trigonal ScInGa$_{2}$S$_{6}$ (scandium indium gallium sulfide) (space group P-3m1) was studied in SevenNet-l3i5 (machine-learned potential) (remark: without LO-TO splitting), where its top zone-centre optical mode equals 346 cm^-1.
cubic mercury telluride (space group F-43m) was studied in PET-OMat-S+D3(BJ) (machine-learned potential) (remark: without LO-TO splitting), where its top zone-centre optical mode equals 113 cm^-1. Experimentally, HgTe (zinc blende, F-43m) has a highest zone-centre phonon of 116 cm⁻¹ (film, 1.5 K, resonant Raman scattering).
Within PBE, InGaAlN3 (space group P3m1) (remark: without LO-TO splitting) is found to have a top zone-centre optical mode of 739 cm^-1.
Within PBE, hexagonal TeN$_{2}$ (space group P6$_{3}$/mmc) (lattice fixed to that of WN$_{2}$) (remark: without LO-TO splitting) is found to have a top zone-centre optical mode of 1505 cm^-1.
černýite (copper cadmium tin sulfide) was studied in PBEsol (remark: without LO-TO splitting), where its top zone-centre optical mode equals 338 cm^-1.
tetragonal Al$_{3}$AsSb$_{2}$ (space group I-4m2) was studied in PBEsol (remark: without LO-TO splitting), where its top zone-centre optical mode equals 349 cm^-1.
Within AM05, cubic intermetallic MgIn (space group Pm-3m) (remark: without LO-TO splitting) is found to have a top zone-centre optical mode of 185 cm^-1.
A two-dimensional (2D) nanosheet of tungsten ditelluride was studied in PBEsol (remark: without LO-TO splitting), where its top zone-centre optical mode equals 247 cm^-1.
Within PBE+D3(BJ), tetragonal SnRbBr$_{2}$I (space group P4/mmm) (remark: without LO-TO splitting) is found to have a top zone-centre optical mode of 87 cm^-1.
Within PBE+D3, wurtzite indium antimonide (under uniaxial strain of +2.4% in the [1-100] direction, other dimensions fixed) (remark: without LO-TO splitting) is found to have a top zone-centre optical mode of 170 cm^-1. In experiments on unstrained InSb (zinc blende, F-43m), the highest zone-centre phonon is 180 cm⁻¹ (Raman spectroscopy).
Within r2SCAN, MgCdTe2 (space group P4/mmm) (-1.5% uniaxial strain along [001], other dimensions held) (remark: without LO-TO splitting) is found to have a top zone-centre optical mode of 165 cm^-1.
AlCu2InO4 (space group P-3m1) (-2.4% biaxial strain in the (0001) plane, other dimensions held) was studied in MACE-MPA-0+D3(BJ) (machine-learned potential) (remark: without LO-TO splitting), where its top zone-centre optical mode equals 768 cm^-1.
Within PET-MAD-S 1.6 (machine-learned potential), hexagonal intermetallic CdAl$_{3}$ (space group P-6m2) (remark: without LO-TO splitting) is found to have a top zone-centre optical mode of 309 cm^-1.
orthorhombic Ge$_{2}$Si (space group Imm2) (at a pressure of 8 GPa) was studied in LDA (remark: without LO-TO splitting), where its top zone-centre optical mode equals 449 cm^-1.
antifluorite magnesium stannide was studied in r2SCAN (remark: without LO-TO splitting), where its top zone-centre optical mode equals 218 cm^-1. As measured, it has a highest zone-centre phonon of 221 cm⁻¹ (antifluorite, ceramic, 300 K, Raman spectroscopy).
Within PBEsol, rock-salt tin monosulfide (remark: doubtful; without LO-TO splitting) is found to have a top zone-centre optical mode of 38 cm^-1.